Simulation summary

Formula  Space group  Case  Method  Remark  Result  experimental value
V3PtN  Pm-3m  -  HSE12s  -  lowest Γ-point phonon frequency excluding acoustic modes (imaginary reported as negative) 155.8 cm⁻¹  -
In<sub>5</sub>N<sub>3</sub>P<sub>2</sub>  R-3m, #166  -  r²SCAN  without LO-TO splitting  highest phonon wavenumber at q = 0 (without LO–TO splitting) 451 cm⁻¹  -
alpha-VIr  Cmmm  +2.4% uniaxial strain along [010]  GGA-PBEsol  -  lowest Γ-point phonon frequency excluding acoustic modes (imaginary reported as negative) 118.4 cm⁻¹  -
CaCuO<sub>2</sub>  P4/mmm, #123  (110) in-plane biaxial strain of -1.6%  GGA-PBEsol  -  electron-phonon coupling constant λ 0.110; electronic mean free path at T = 300 K 33.34 nm  -
ordered Na<sub>0.5</sub>Li<sub>1.5</sub>SrS<sub>2</sub>  Cm, #8  cell parameters taken from NaLi<sub>3</sub>Sr<sub>2</sub>Se<sub>4</sub>  GGA-PBEsol  without LO-TO splitting  highest phonon wavenumber at q = 0 (without LO–TO splitting) 335 cm⁻¹  -
Pd3Zn  P-6m2  -  HSE  -  volume 14.7 Å³ per atom  -
InGa<sub>4</sub>Al<sub>2</sub>Sb<sub>7</sub>  R3m, #160  -  r²SCAN  without LO-TO splitting  highest phonon wavenumber at q = 0 (without LO–TO splitting) 327 cm⁻¹  -
B19 WIr  Pmma  +1.6% biaxial strain in the (001) plane  r²SCAN  -  volume 15.2 Å³ per atom  unstrained WIr (Pmma): volume = 14.78 Å³/atom (diffraction)
SrBiBS<sub>4</sub>  C2/m, #12  -  r2SCAN+D3(BJ)-ATM  -  calculated band gap 2.12 eV  -
GaAl2PSb2  Imm2  -  PET-MAD-S 1.6 (machine-learned potential)  -  formation enthalpy -0.33 eV per atom  -
BaPbTi3O8  Cm  -  HSE  -  ρ<sub>calc</sub> 5.474 g cm⁻³; nearest-neighbor distance averaged over all atoms 1.991 angstrom; cell parameter a 12.77 angstrom; unit-cell parameter b 6.049 angstrom; c 5.141 angstrom; β (conventional cell) 109.8 °  -
LaHfNi  P4/nmm, #129  -  r2SCAN+rVV10  -  mean density of states in a window of roughly ±0.2 eV centred on E<sub>F</sub> 0.772 states/eV per atom  -
Ti<sub>2</sub>Mo<sub>2</sub>N<sub>3</sub>  C2/m, #12  -  MACE-MPA-0 (machine-learned potential)  -  compression modulus 245 GPa  -
Ru (elemental ruthenium)  -  ε_[0001] = -1.5%, uniaxial  GFN1-xTB (tight binding)  -  total energy per atom referenced to zero strain 4.139 meV per atom; uniaxial stress (+ tensile, − compressive) -6.647 GPa  -
IrPS  P2<sub>1</sub>3, #198  ε_[001] = +2.4%, uniaxial  HSE  -  ρ<sub>calc</sub> 9.298 g cm⁻³; nearest-neighbor distance averaged over all atoms 2.227 angstrom; shortest bond length from P to its first coordination sphere 2.171 angstrom; longest P–neighbour distance in the first coordination sphere 2.369 angstrom; average strain perpendicular to the loading direction -0.323 %  unstrained IrPS (pyrite type): density = 9.4 g/cm³ (298 K, X-ray density)
Mn3Ge  P63/mmc  -  PBEsol+SOC  -  mean density of states in a window of roughly ±0.2 eV centred on E<sub>F</sub> 1.273 states/eV per atom; maximum spin magnetic moment on a single atom 1.463 Bohr magnetons; largest magnitude of the atomic orbital moment μ<sub>L</sub> 0.013 Bohr magnetons  ordered moment = 2.2 μB (hexagonal, breathing kagome, for Mn, 10 K, polarized neutron diffraction)